First-principles data

With BLYP, we obtain for pyrophanite (MnTiO3) [R-3] an energy of formation of -2.5 eV/atom. As measured, it has a formation enthalpy of -1359 kJ/mol (hexagonal, 298 K).

Calculations on H-form P4O10 with vdW-DF2 yield a volume of 15 Å³/atom. When it is measured, the volume is 14.48 Å³/atom (diffraction).

With PET-OMATPES (a learned potential that was trained on r2SCAN), at its own relaxed structure and not DFT's, we obtain for α-Ta2C a volume of 14 Å³/atom. In the lab, it shows a volume of 13.77 Å³/atom (293 K, diffraction).

Calculations on orthorhombic LuNiSi3 [Cmmm] with BEEF-vdW yield an energy of formation of -0.6 eV/atom.

With rev-vdW-DF2, we obtain for SrO2 [I4/mmm] an energy of formation of -2.1 eV/atom. As measured, it has a formation enthalpy of -2.189 eV/atom (298 K, Kubaschewski thermochemical tables).

Calculations on monoclinic K3SmAs2S8 [C2/c] with revPBE+D3 yield an energy of formation of -1.0 eV/atom.

Calculations on Ti2GeC MAX phase [P6_3/mmc] with vdW-DF3-opt2 yield a longitudinal speed of sound of 7.40 km/s, a transverse speed of sound of 4.42 km/s and a Debye temperature of 615 K. Experiment gives it a Debye temperature of 728 K (211 MAX phase, from elastic constants).

Calculations on rock-salt CrN [Fm-3m] with rVV10 (remark: without LO-TO splitting) yield a top optical phonon of 521 cm-1. Measurements on CrN (Fm-3m) find a highest zone-centre phonon of 403 cm⁻¹ (film, 300 K, far-infrared ellipsometry).

With HSE06+D3, we obtain for monoclinic K2CuIn3Se6 [C2/c] (remark: it relaxed far from the starting structure) an energy of formation of -0.9 eV/atom.

With vdW-DF-cx, we obtain for monoclinic CoP2 [P2_1/c] a lattice constant a of 5.504 Å, a lattice constant b of 5.509 Å, a lattice constant c of 5.579 Å and a cell angle β of 114.62 degrees. Experimentally, it has a = 5.55, b = 5.54, c = 5.61 Å (powder, on the paper's own axes).

With PBE0, we obtain for 1T-SnS2 a static permittivity of 11. Experimentally, it has a static permittivity of 17.8 (in the basal plane).

With DD-r2SCANH with spin-orbit coupling, we obtain for spinel ZnGa2O4 (single point on the r2SCAN geometry) a theoretical band gap of 5.6 eV.

With BEEF-vdW, we obtain for tetragonal BiCuOSe [P4/nmm] a theoretical band gap of 0.3 eV. Experiment gives it a band gap of 0.8 eV (ZrSiCuAs type, indirect).

With PBE0, we obtain for tetragonal Ba2TbNbO6 [I4/m] an energy of formation of -3.2 eV/atom.

With BEEF-vdW, we obtain for tetragonal Hf3Ge2 [P4/mbm] a volume of 19 Å³/atom.

Calculations on francisite (BiCu3O2(SeO3)2Cl) with r2SCAN yield a lattice constant a of 6.323 Å, a lattice constant b of 9.664 Å and a lattice constant c of 7.272 Å. In the lab, it shows a = 6.354, b = 9.63, c = 7.22 Å (diffraction, on the paper's own axes).